Computed values

crystal  symmetry  system  theory  result  observed
Ni5HfO4(BO3)2  Pnma  neutral O vacancy  r²SCAN+U  net moment change per monovacancy (ΔM$_{vac}$) 0.00 μ_B  -
skutterudite Co$_2$Sn$_3$Se$_3$  -  -  r2SCAN  total magnetic moment per atom 0.00 μB per atom  -
La3SbN2  P-3m1  -  r2SCAN  shear modulus 24 GPa; tensile modulus 67 GPa  -
ErCu4Be  R3m  -  r2SCAN  K$_0$ 125 GPa  -
triclinic Ag16 O32 Sb1 Si7 Zn8  P1, #1  -  r²SCANh  ΔE$_f$ -1.54 eV/atom  -
Hf5AgSn3  P63/mcm  -  r2SCAN  total magnetic moment per atom 0.00 μB per atom  -
monoclinic Cu1 Pd1 Rb1 Se5  P2$_1$/m, #11  -  r²SCAN+rVV10  mass density 5.39 g/cm^3; energy above the convex hull of competing phases -15 meV per atom; atomization energy per atom 3.36 eV/atom  -
mullite-type GdMn$_2$O$_5$  -  -  r2SCAN  K$_0$ 178 GPa  -
trigonal Mg1 Se1 Te1 Zn1  P3m1, #156  -  HSE06  ΔE$_f$ -0.99 eV/atom  -
Lu16Cu15NiO48  P-1  -  r²SCAN+U  K$_0$ 154 GPa  -
triclinic Ba1 Ga2 Se6 Si1  P1, #1  -  HSE06  computed energy gap 3.15 eV  Ba1 Ga2 Se6 Si1 (alloy, R3): band gap = 2.88 eV
trigonal Ba5 O15 Ta4  P-3m1, #164  (0001) surface, against: ZnO  r²SCAN+rVV10  semilocal ionization energy 5.16 eV; depth of the conduction band minimum below the vacuum level in semilocal DFT 1.58 eV  -
hexagonal Na$_2$CO$_3$  -  (11-23) surface  r²SCAN+rVV10  surface energy per unit area 0.53 J/m²  -
rhombohedral Ba4 Nb2 O12 W1  R3m, #160  -  r²SCAN+rVV10  mass density 6.88 g/cm^3; energy above the convex hull of competing phases -5 meV per atom; atomization energy per atom 6.60 eV/atom  -
cubic Os3 Ta1  Pm-3m, #221  -  r2SCAN  V/N 14.9 Å^3/atom  -
Sn3GeO8  Immm  interstitial Li  the study of a defect (r²SCAN, against HSE06's band edges)  mid-gap defect formation energy in the most favourable chemical-potential limit -0.42 eV; energy to form the interstitial from its elemental reservoir at a mid-gap Fermi level -2.72 eV  -